Calculated properties

Ag4AuSn in C2/m | DFT (r2SCAN) | mean atomic volume 18.3 Å3/atom
cubic ordered TiRhAs0.25P0.75 in P-43m | RPA@r2SCAN | enthalpy of mixing ΔH_mix from the F-43m end members TiRhAs and TiRhP 1.622 meV/atom
delta-Al3Ni2 in P-3m1, Pd substituting for Al (6-fold site), 1 in 18 | mBEEF | density of states within about 0.4 eV of the Fermi energy 0.365 states/eV per atom
hexagonal Ta3AlC2 in P63/mmc, substitutional titanium impurity at the tantalum site (3-fold site), 1 in 24 | hybrid DFT (HSE06) | density of states within about 0.4 eV of the Fermi energy 0.181 states/eV per atom
monoclinic PdAu2Sn4 in C2/m | PET-OMat-S (machine-learned potential) | mean atomic volume 23.9 Å3/atom
monoclinic wolframite-type CuWO4 in P2/c, (010) surface, 11.0 Å film | hybrid DFT (HSE06) (remark: not the ground state) | computed band gap E_g 2.80 eV [experiment: bulk CuWO4 (triclinic, wolframite-related, P-1): band gap 2.3 eV (300 K, optical absorption)]
Fe3Co4, (001) slab, about 10 Å thick ({100} on the underlying cubic axes) | hybrid DFT (HSE06) | workfunction 4.00 eV
tetragonal NiAgAl2 in P4/mmm, (110) slab, 8.2 Å film | hybrid DFT (HSE06) | workfunction 4.70 eV
tetragonal Ta4NbGe3 in I4/mcm, (010) slab, 10.1 Å film | hybrid DFT (HSE06) | workfunction 4.46 eV
tetragonal ordered YSc2In0.5Ga0.5C in I4/mmm | optB86b-vdW | ΔH_f -0.66 eV per atom
rhombohedral RhPd3Te6 in R3, neutral hydrogen interstitial defect, 30-atom cell, from the pure elements | TM (remark: doubtful: it includes the strain energy of another functional's geometry) | E_f 0.52 eV
tetragonal Ta2AuAl in P4/mmm, (110) slab, 8.1 Å film | DFT (r2SCAN) | computed band gap E_g 0.00 eV